{"formula": "zirconium ditelluride (ZrTe₂)", "sg": "R3̄m, no. 166", "xc": "r²SCAN+rVV10", "theoretical E_gap with SO coupling [eV]": 0.00}
{"formula": "Rh₂AuIn", "sg": "Fm3̄m, no. 225", "xc": "r2SCAN", "theoretical E_gap with SO coupling [eV]": 0.00}
{"formula": "Ba₂Cu₃AgSb₄", "sg": "P4̄m2, no. 115", "xc": "r²SCAN+rVV10", "theoretical E_gap with SO coupling [eV]": 0.00}
{"formula": "AuSbSe", "sg": "Pmn2₁, no. 31", "xc": "r²SCAN+rVV10", "theoretical E_gap with SO coupling [eV]": 0.00}
{"formula": "PdPt₂Ag₆", "sg": "C2/m, no. 12", "xc": "r2SCAN", "theoretical E_gap with SO coupling [eV]": 0.00}
{"formula": "TaCuGe", "sg": "Pnma, no. 62", "xc": "r2SCAN", "theoretical E_gap with SO coupling [eV]": 0.00}
{"formula": "La₅BiAs₄", "sg": "R3̄m, no. 166", "xc": "HSE06", "theoretical E_gap with SO coupling [eV]": 0.00}
{"formula": "skutterudite LaOs₄As₁₂", "xc": "r2SCAN", "theoretical E_gap with SO coupling [eV]": 0.00, "expt.": "band gap = 0 eV (a metal, no gap)"}
{"formula": "La₆TeSe₃S₂", "sg": "C2/m, no. 12", "xc": "r²SCAN+rVV10", "theoretical E_gap with SO coupling [eV]": 0.00}
{"formula": "Sr₂IrPtN", "sg": "P4/mmm, no. 123", "xc": "HSE06", "theoretical E_gap with SO coupling [eV]": 0.00}
{"formula": "Pd4Ag4Au", "sg": "I4/mmm", "xc": "r2SCAN", "theoretical E_gap with SO coupling [eV]": 0.00}
{"formula": "GeTeSe", "sg": "Pmm2", "xc": "HSE06", "theoretical E_gap with SO coupling [eV]": 0.00}
{"formula": "NH₄AuBr₃", "sg": "Pmc2₁, no. 26", "xc": "HSE06", "theoretical E_gap with SO coupling [eV]": 0.00}
{"formula": "Y₄SnGe₂", "sg": "I4̄2d, no. 122", "xc": "HSE06", "theoretical E_gap with SO coupling [eV]": 0.00}
{"formula": "BaPd₆Au₆", "sg": "Immm, no. 71", "xc": "r2SCAN", "theoretical E_gap with SO coupling [eV]": 0.00}
{"formula": "Tl₄CdU₃O₁₂", "sg": "Im3̄m, no. 229", "xc": "HSE06", "theoretical E_gap with SO coupling [eV]": 2.61}
{"formula": "ThV2Al20", "sg": "Fd-3m", "xc": "r2SCAN", "theoretical E_gap with SO coupling [eV]": 0.00}
{"formula": "PtBiAs", "sg": "P2₁3, no. 198", "xc": "r2SCAN", "theoretical E_gap with SO coupling [eV]": 0.00}
{"formula": "LaAuSe", "sg": "P4/nmm, no. 129", "xc": "HSE06", "theoretical E_gap with SO coupling [eV]": 0.00}
{"formula": "La₂YbPdPt₂Sn₃", "sg": "Amm2, no. 38", "xc": "r2SCAN", "theoretical E_gap with SO coupling [eV]": 0.00}
{"formula": "CePt", "sg": "Cmcm, no. 63", "xc": "r2SCAN", "theoretical E_gap with SO coupling [eV]": 0.00, "expt.": "band gap = 0 eV (CrB type, a metal, no gap)"}
{"formula": "Na₄YSc₃Se₈", "sg": "R3̄m, no. 166", "xc": "HSE06", "theoretical E_gap with SO coupling [eV]": 2.15}
{"formula": "Sr₂Ca₅Sn₃N₂", "sg": "Cmmm, no. 65", "xc": "HSE06", "theoretical E_gap with SO coupling [eV]": 0.00}
{"formula": "Sr3Fe2PtO9", "sg": "P-3m1", "xc": "r²SCAN+U", "theoretical E_gap with SO coupling [eV]": 0.00}
{"formula": "La₂Pt₄Al₃", "sg": "Cmce, no. 64", "xc": "r2SCAN", "theoretical E_gap with SO coupling [eV]": 0.00}
{"formula": "CaAuAs", "sg": "P6₃/mmc, no. 194", "xc": "HSE06", "theoretical E_gap with SO coupling [eV]": 0.00}
{"formula": "La₄Te₂S₃", "sg": "Cmce, no. 64", "xc": "r²SCAN+rVV10", "theoretical E_gap with SO coupling [eV]": 0.00}
{"formula": "Nb₁₄InSn", "sg": "Cmmm, no. 65", "xc": "r2SCAN", "theoretical E_gap with SO coupling [eV]": 0.00}
{"formula": "AgTaTe4", "sg": "P-1", "xc": "HSE06", "theoretical E_gap with SO coupling [eV]": 0.00}
{"formula": "AcAg₄Cd₂", "sg": "I4/mmm, no. 139", "xc": "r2SCAN", "theoretical E_gap with SO coupling [eV]": 0.00}
{"formula": "Rh2PtSb", "sg": "Immm", "xc": "r2SCAN", "theoretical E_gap with SO coupling [eV]": 0.00}
{"formula": "LaRh₆Si₃Sb", "sg": "P6̄m2, no. 187", "xc": "HSE06", "theoretical E_gap with SO coupling [eV]": 0.00}